First-principles data

* CoPdAs₆ (C2/m): r²SCAN As 4p orbital occupancy per atom 3.3, occupied As 4p band center relative to the Fermi level -4.24 eV
* RbOs₂O₈ (P1̄): r²SCAN Curie temperature TC 38 K, mean-field ordering temperature 73 K, ΘCW 73 K, bandwidth of the spin-wave dispersion 156 meV
* ScNiIrSi₂ (I4̄m2): HSE calculated band-gap energy 0.00 eV
* ScSi₂ (I4₁/amd): r²SCAN product of resistivity and electron mean free path along the least favourable axis 41.1 ×10⁻¹⁶ Ω m²
* C₁₈H₁₀Br₂N₂O₄ (P2₁/c): r2SCAN+rVV10 volume per atom 10.5 A^3/atom [observed: volume 11.16 Å³/atom (300 K, diffraction)]
* FeCoP2 (P21/m): r²SCAN partial DOS of Fe 3d states at EF per eV and Fe atom 0.44, partial DOS of Co 3d states at EF per eV and Co atom 0.25, partial DOS of P 3p states at EF per eV and P atom 0.079
* Ca₂Cu₄AgGe₃ (P4̄m2): r²SCAN Im ε_inter at ħω = 3 eV 8.6, Im ε_inter at ħω = 5 eV 6.3
* MgZrMo₃O₁₂ (Pna2₁): r²SCAN density of states effective mass for electrons 6.7 m_e, effective DOS Nc (T = 300 K) 4.4e+20 cm⁻³, splitting between the lowest and second-lowest conduction bands 0.00 eV, hole effective mass 11 m_e, m*_DOS,h 9.3 m_e, hole effective density of states (Nv) at 300 K 7.1e+20 cm⁻³
* CrAsS (Pca2₁): r2SCAN shifted to the HSE06 gap refractive index extrapolated to infinite wavelength 3.50, electronic part of the relative permittivity (εel) 12.3, 589 nm refractive index 4.35, Δn(λ → ∞) 0.027, refractive-index anisotropy at 589 nm 0.042, E_onset (direct absorption, α = 1/μm) 2.23 eV
* GeNTe (Cm): r2SCAN+rVV10 rigidity modulus 8.3 GPa, elastic modulus 20.7 GPa, transverse contraction ratio 0.24, calculated density 4.01 g cm⁻³, K 9.0 GPa, universal anisotropy 7.6
* Tl3UPu2Te6 (C2/m): r2SCAN+rVV10 formation energy from the elements -0.98 eV atom⁻¹
* PdPt₂B (Imma): r²SCAN volume per atom 13.5 A^3/atom